2H delafossite copper(I) gallium oxide, -0.5% biaxial strain parallel to (0001) by WC (remark: without LO-TO splitting) → highest-frequency Γ mode without LO–TO splitting 757 cm⁻¹; vs measured: unstrained CuGaO2 (rhombohedral delafossite, R-3m): highest zone-centre phonon 729 cm⁻¹ (Raman spectroscopy)
rhombohedral BiScSTe2 in R3m, no. 160 by DFT-LDA (remark: without LO-TO splitting) → highest-frequency Γ mode without LO–TO splitting 246 cm⁻¹
tetragonal ordered BeTe0.5S0.5 in P-4m2, no. 115 by AM05 (remark: doubtful; without LO-TO splitting) → highest-frequency Γ mode without LO–TO splitting 626 cm⁻¹
trigonal ordered CdS0.5Te0.5 in P3m1, no. 156, +1.5% biaxial strain parallel to (0001) by MACE-MPA-0 (machine-learned potential) (remark: without LO-TO splitting) → highest-frequency Γ mode without LO–TO splitting 224 cm⁻¹
trigonal Al3As2Sb in P3m1, no. 156 by GGA-PBEsol (remark: without LO-TO splitting) → highest-frequency Γ mode without LO–TO splitting 373 cm⁻¹
rhombohedral AlGa3P3N in R3m, no. 160 by PET-OMAD-S (machine-learned potential) (remark: without LO-TO splitting) → highest-frequency Γ mode without LO–TO splitting 554 cm⁻¹
CaCdF4 in P4/mmm by GGA-PBE (remark: without LO-TO splitting) → highest-frequency Γ mode without LO–TO splitting 376 cm⁻¹
TaRuCo2 in P4/mmm by GGA-PBE (remark: without LO-TO splitting) → highest-frequency Γ mode without LO–TO splitting 228 cm⁻¹
cubic sodium hydride in Fm-3m, no. 225 by CHGNet 0.3.0 (machine-learned potential) (remark: without LO-TO splitting) → highest-frequency Γ mode without LO–TO splitting 335 cm⁻¹; vs measured: highest zone-centre phonon 500.3 cm⁻¹ (powder, zone-centre TO phonon)
LuYOsMg in F-43m by GGA-PBE (remark: without LO-TO splitting) → highest-frequency Γ mode without LO–TO splitting 275 cm⁻¹
rhombohedral RbLiNb2O6 in R3, no. 146 by MACE-MPA-0+D3(BJ) (machine-learned potential) (remark: without LO-TO splitting) → highest-frequency Γ mode without LO–TO splitting 758 cm⁻¹
TlAgI2 in P4/mmm by RPBE (remark: without LO-TO splitting) → highest-frequency Γ mode without LO–TO splitting 84 cm⁻¹
L12 CuAu3 by r²SCAN (remark: without LO-TO splitting) → highest-frequency Γ mode without LO–TO splitting 158 cm⁻¹
trigonal ordered Ge0.75Si1.25C in P3m1, no. 156 by PET-OMat-S (machine-learned potential) (remark: without LO-TO splitting) → highest-frequency Γ mode without LO–TO splitting 819 cm⁻¹
cubic Cs2AgAlCl6 in Fm-3m, no. 225 by GGA-PBE (remark: without LO-TO splitting) → highest-frequency Γ mode without LO–TO splitting 289 cm⁻¹
tetragonal BeHgS2 in P4/mmm, no. 123 by PET-MAD-S 1.6 (machine-learned potential) (remark: without LO-TO splitting) → highest-frequency Γ mode without LO–TO splitting 355 cm⁻¹